First-principles data

We ran r2SCAN on Hf$_{3}$Nb$_{2}$B$_{6}$ (Cmmm, orthorhombic) and found that its net magnetization is 0.0 μB per atom.
When FePt$_{5}$ (Cmmm, orthorhombic) is calculated with r2SCAN, the mean atomic volume is 15 A^3/atom.
Measurements on H5IO6 (P21/c) find a volume of 9.30 Å³/atom (diffraction). When H$_{5}$IO$_{6}$ (P2$_{1}$/c, monoclinic) is calculated with r2SCAN+rVV10, the mean atomic volume is 9 A^3/atom.
When BiInSeS2 (P21/m) is calculated with r2SCAN, the mean atomic volume is 27 A^3/atom.